Q: What does PBEsol give for orthorhombic Ca2La2AlSi3 (space group No. 44)?
A: The bulk elastic modulus is 60 GPa.

Q: What does r²SCAN give for trigonal SrMg2P2 (space group No. 164)?
A: The bulk elastic modulus is 58 GPa.

In the lab, Zn2V2O7 (C2/c) shows a bulk modulus of 58 GPa (powder, synchrotron XRD under pressure).
Q: What does r²SCAN+rVV10 give for α-Zn2V2O7?
A: The bulk elastic modulus is 61 GPa.

Q: What does r²SCAN give for orthorhombic FeNiPt (space group No. 65)?
A: The bulk elastic modulus is 217 GPa.